How well do first-principles methods describe γ-Na2B4O7?

Volume
- expt.: 10.14 Å³/atom (298 K, diffraction)
- calculated, r2SCAN: 10.12 Å³/atom